DFT results

r²SCAN+rVV10 gives P63/mmc WB2(0001) on I4/mcm TlInSe2(100) (remark: this method failed a lab check: work of separation) a work of separation of 2.22 J m⁻².
r2SCAN predicts that MoN (P6_3/mmc, hexagonal) has an ε_misfit on GaN(0001) (best match with symmetry retained) of 3.1 %, a minimum coincidence cell area A_min on GaN(0001) for misfit up to 2% of 61 Å², an in-plane strain for the best simple symmetry-conserving match to (0001)-oriented GaN of 11.8 % and an in-plane strain for the best simple epitaxial match to (0001)-oriented GaN of 11.8 %.
r2SCAN predicts that WSi3 on amorphous ZrO2 (remark: a learned potential made the glass; this method failed a lab check: effective work function on HfO₂) has an effective work function of 3.94 eV.
r²SCAN+rVV10 gives Fm-3m Fe3Si(111) on P63mc InN(10-10) (remark: this method failed a lab check: work of separation) a work of separation of 2.94 J m⁻².
r²SCAN+rVV10 predicts that R-3m Sb2Te3(0001) on P21/m V2O5(001) has a work of separation of 0.405 J m⁻², a d_min (film–substrate) of 2.96 Å and an interface dipole barrier of -2.72 eV.
r²SCAN with HSE06 band edges gives a MoN contact on CdTe(001) (remark: this method failed a lab check: a barrier's change between two contacts on one III–V crystal; this method failed a lab check: a barrier's change between two nitrides or other such compounds on Si or Ge) an electron injection barrier of 0.483 eV and a hole injection barrier of 0.760 eV.
r²SCAN+rVV10 gives TbN(100) [Fm-3m]/HfZrO4(101) [P-1] [baddeleyite (-101)] a work of separation of 1.82 J m⁻², a d_min (film–substrate) of 2.15 Å and an interface dipole barrier of -1.32 eV.
r2SCAN gives Ti2CS (P63/mmc) an atomic volume of 12.5 Å3/atom. When it is measured, the volume is 12.49 Å³/atom (diffraction).
r²SCAN+rVV10 gives Pm-3m Pd3Sn(100) on Pm-3m KZnF3(100) a d_min (film–substrate) of 2.40 Å and an interface dipole barrier of -0.493 eV.
r²SCAN+rVV10 predicts that Al(110) [Fm-3m]/GaN(11-20) [P6_3mc], coincidence cell 2 has a d_min (film–substrate) of 1.87 Å and an interface dipole barrier of -0.393 eV.
r²SCAN+rVV10 with HSE06 band edges predicts that Fd-3m MgAl2O4(110) on Fm-3m RbBr(110) has a valence band offset (MgAl2O4 relative to RbBr) of -0.972 eV and a conduction band offset (MgAl2O4 relative to RbBr) of 0.938 eV.
r²SCAN+rVV10 predicts that NbRu(101) [P4/mmm]/AgAlO2(10-10) [P6_3/mmc] (remark: this method failed a lab check: work of separation) has a work of separation of 2.30 J m⁻².
r²SCAN+rVV10 predicts that Fm-3m Pt(110) on R-3m Bi(01-12), fit 3 has a work of separation of 2.56 J m⁻², a d_min (film–substrate) of 2.64 Å and a contact potential difference Φ(Pt) − Φ(Bi) of 1.45 eV.
r²SCAN+rVV10 gives Ti3AlN(100) [Pm-3m]/NdGa2(10-12) [P6/mmm] a work of separation of 2.53 J m⁻², a d_min (film–substrate) of 2.59 Å and a contact potential difference Φ(Ti3AlN) − Φ(NdGa2) of -0.426 eV.
r²SCAN+rVV10 with HSE06 band edges gives Pbcn MgTe2O5(001) on Pm-3m BaSnO3(110) a valence band offset (MgTe2O5 relative to BaSnO3) of 1.23 eV and a conduction band offset (MgTe2O5 relative to BaSnO3) of 1.92 eV.
r²SCAN+rVV10 with HSE06 band edges gives Pt3Sn(111)/NaTaO3(001) (orthorhombic perovskite structure) an electron injection barrier of 0.706 eV.
r²SCAN+rVV10 predicts that P63/mmc Ti3AlC2(0001) on P63/mmc PtSb(10-10) has a work of separation of 3.33 J m⁻², a d_min (film–substrate) of 2.67 Å and a contact potential difference Φ(Ti3AlC2) − Φ(PtSb) of 0.0118 eV.
r²SCAN+rVV10 gives Fm-3m Au(111) on P212121 Ag2SiO3(010) a d_min (film–substrate) of 2.22 Å and an interface dipole barrier of -0.0693 eV.
r²SCAN+rVV10 gives BaTi2O5(10-1) [C2]/GaAs(110) [F-43m] a work of separation of 0.970 J m⁻², a d_min (film–substrate) of 1.94 Å and an interface dipole barrier of -0.588 eV.
HSE06+SOC predicts that AlP0.75Sb0.25/Al0.4375Ga0.5625As0.5P0.5 on GaAs(001) has a conduction band offset (Al0.4375Ga0.5625As0.5P0.5 relative to AlP0.75Sb0.25) of 0.302 eV, a valence band offset (AlP0.75Sb0.25 relative to Al0.4375Ga0.5625As0.5P0.5) of 0.0570 eV, a calculated energy gap of AlP0.75Sb0.25 of 1.50 eV and a calculated energy gap of Al0.4375Ga0.5625As0.5P0.5 of 1.86 eV.
r²SCAN+rVV10 gives I-43d Bi4Ge3O12(110) on Fm-3m MgO(100) a work of separation of 0.830 J m⁻², a d_min (film–substrate) of 1.84 Å and an interface dipole barrier of 1.02 eV.
r2SCAN gives Ti2NbGa (Cmcm, orthorhombic) a bulk modulus K of 139 GPa.
r²SCAN+rVV10 with HSE06 band edges predicts that InSe(0001) [P6_3/mmc] covered by RuAl(100) [Pm-3m] (remark: this method failed a lab check: a barrier's change between two metals on one substrate) has an electron injection barrier of 0.542 eV and a hole injection barrier of 0.580 eV.
r²SCAN+rVV10 predicts that Ag(001)/La2SiO5(−101) (X1 oxyorthosilicate structure) has an interfacial spacing d of 2.04 Å.
r²SCAN+rVV10 predicts that ThP(100) [Fm-3m]/Na2PtO2(010) [Immm] (remark: this method failed a lab check: work of separation) has a work of separation of 1.02 J m⁻².
r2SCAN gives Mo3Sc deposited on a-HfSiO4 (remark: a learned potential made the glass) a separated-electrode WF of 3.02 eV and an unrelaxed work of separation of 2.50 J m⁻².
r²SCAN+rVV10 predicts that Al(111) [Fm-3m]/ScNi2(111) [Fd-3m] has a work of separation of 4.44 J m⁻², a d_min (film–substrate) of 2.42 Å and a contact potential difference Φ(Al) − Φ(ScNi2) of -0.686 eV.
r²SCAN+rVV10 predicts that Ag(111) [Fm-3m]/CsAgO(101) [I4/m] (remark: this method failed a lab check: work of separation) has a work of separation of 0.690 J m⁻².
r²SCAN+rVV10 predicts that ZnF2(100) [P4_2/mnm]/Al2O3(01-12) [R-3c] has a work of separation of 2.07 J m⁻², a d_min (film–substrate) of 1.73 Å and an interface dipole barrier of 1.46 eV.
HSE06+SOC predicts that AlN/Al0.1875Ga0.8125N on AlN(0001) (remark: this method failed a lab check: barrier for holes) has a valence band offset (AlN relative to Al0.1875Ga0.8125N) of -0.732 eV.
r²SCAN+rVV10 gives MnS(100) [Fm-3m]/AgInSe2(110) [I-42d] a work of separation of 0.358 J m⁻², a d_min (film–substrate) of 2.64 Å and an interface dipole barrier of -0.583 eV.
r²SCAN+rVV10 predicts that ZrTe2(0001) [P-3m1]/TaN(10-11) [P-6m2], coincidence cell 2 has a work of separation of 1.90 J m⁻², a d_min (film–substrate) of 2.75 Å and a contact potential difference Φ(ZrTe2) − Φ(TaN) of 0.710 eV.